First-principles data

At the PET-MAD-S 1.6+D3(BJ) (machine-learned potential) level, Al3Ga2InN6 (#156) (-3% uniaxial strain along [0001]) shows a volume of 11 Å³/atom.
At the r²SCAN+D3(BJ) level, SnHfS4 (#156) shows a hole mass (harmonic mean over directions) of 0.937 m_e, a shear modulus (Hill average) of 23.52 GPa, a Young's modulus (Hill average) of 58.36 GPa, an elastic constant C11 of 144.7 GPa and an elastic constant C12 of 32.74 GPa.
According to DFT-PBEsol, Zr8C3N5 (#12) (C2/m order with 54% unlike pairs) has a density of states within about 0.4 eV of the Fermi level of 0.270 states/eV per atom and an energy relative to the Cm order of -9.597 meV/atom.
According to DFT-PBE, YScNb2O8 (P1) has a longest distance from Y to its first shell of neighbours of 2.373 Å.
At the PBE+D3(BJ) level, ordered InTe0.375Se0.375S0.25 (#156) (+2.4% uniaxial strain along [1-100], other dimensions held) (remark: doubtful: the gap is so narrow that the bands may be crossed or inverted) shows a calculated band gap of 0.1 eV.
At the r²SCAN+SOC level, B2 SiRu shows a longitudinal speed of sound in a polycrystal of 7.179 km/s, a transverse speed of sound in a polycrystal of 3.776 km/s and an elastic Debye temperature of 543.6 K.
At the DFT-PBE level, MoSbS3 (#156) shows a calculated band gap of 0.0 eV.
At the PET-OMat-S (machine-learned potential) level, Cu3Ni (#225) shows a volume of 12 Å³/atom.
At the PET-OMAD-S (machine-learned potential) level, ordered CdS0.5Se0.5 (#8) shows an energy relative to the Cm order with 44% unlike pairs of 1.562 meV/atom.
According to DFT-PBEsol, 4H-germanium has a density of 5.289 g/cm³, a mean distance to the nearest neighbour of 2.451 Å, a lattice constant a of 4.007 Å, a lattice constant c of 13.12 Å and a shortest distance from Ge to another atom of 2.448 Å. In experiments on it, a = 3.99, c = 13.107 Å (4-layer polytype, powder X-ray diffraction refinement). In experiments on Ge (diamond structure, Fd-3m), the density is 5.4 g/cm³.
According to DFT-PBEsol, Cr2ZrHf2N5 (#160) (+0.5% biaxial strain in the (0001) plane) has a strain normal to the (0001) plane of -0.418 %.
At the DFT-r2SCAN level, ordered YSc0.5Ga0.5N2 (#166) shows a mean electronic relative permittivity of 8.686.
At the DFT-PBEsol level, Na4Ca2CS2 (P4/mmm) shows a density of states within about 0.2 eV of the Fermi level of 0.974 states/eV per atom.
At the DFT-PBEsol level, 3R-YCuO2 shows a static permittivity of 11.
According to DFT (LDA), Ca5As3H (#193) (remark: doubtful: the gap is so narrow that the bands may be inverted) has a hole mass (harmonic mean over directions) of 0.163 m_e.
According to DFT-r2SCAN, NbCrN2 (#166) (at 15 GPa) (remark: doubtful: it relaxed to a cell whose proportions differ from the given one's by over 8%) has a volume of 9 Å³/atom.